Simulation summary

According to HSEsol, GeCr2SiSe6 in R3 has a theoretical band gap of 1.38 eV.
According to revPBE, the (110) surface of MnCoPd2 in Pmmm (4.4 Å film) has a theoretical band gap of 0.00 eV.
According to DFT-PBE, a two-dimensional structure of platinum disulphide (PtS2) in P-3m1 (3-layer-thick film) has a theoretical band gap of 0.58 eV. Measurements on PtS2 (1T layered, P-3m1) find a band gap of 1.03 eV (few layers, film, 3.8 nm, 77 K, STS).
According to DFT-PBEsol, a two-dimensional structure of SrFI has a theoretical band gap of 4.54 eV.
According to DFT-HSE06, wolframite-type indium orthotantalate(0 1 0) (11.6 Å thick film) has a theoretical band gap of 4.76 eV.
At the DFT-PBE level, the (001) surface of CuAuSn in I4/mmm (13.0 Å film) shows a theoretical band gap of 0.00 eV.
At the DFT-HSE06 level, ThTe2I2 in C2/m shows a theoretical band gap of 1.48 eV.
According to DFT (LDA), a (11-20)-oriented surface of Al-Cu compound AlCu in P-6m2 (6.9 Å thick film) has a theoretical band gap of 0.00 eV. When bulk AlCu (body-centered orthorhombic) is measured, the band gap is 0 eV (metallic, no gap).
At the DFT (LDA) level, Sr2ZrSnO6 in Fm-3m shows a theoretical band gap of 4.36 eV.
According to r²SCAN+rVV10, a two-dimensional structure of Bi3SbSeTe5 in Cm (1L) has a theoretical band gap of 1.13 eV.
According to DFT-HSE06, a sheet of Sb2OTe2 in C2/m (1 layer) has a theoretical band gap of 1.39 eV.
According to PBE0@PBE, the (100) surface of gamma-P3N5 in Imm2 (5.2 Å film) has a theoretical band gap of 3.87 eV. In experiments on P3N5 (amorphous), the optical gap is 5.1 eV (film, approximate value).
At the PBE0@PBE level, CdHgMgTe3 (cadmium mercury magnesium telluride) in Imm2 shows a theoretical band gap of 1.91 eV.
At the HSE03 level, a (001) slab of yttrium(III) nitride (YN) (thickness of about 7 Å, with substitution of the outermost Y by In) shows a theoretical band gap of 0.00 eV.
At the DFT (LDA) level, LiAgReI6 (lithium silver rhenium iodide) in R3 (remark: doubtful: the gap is so narrow that the bands may be crossed or inverted) shows a theoretical band gap of 0.03 eV.
According to SCAN, a sheet of α-TiNI in Pmmn (2 layers) (remark: doubtful: so small a gap may close between the k-points) has a theoretical band gap of 0.03 eV.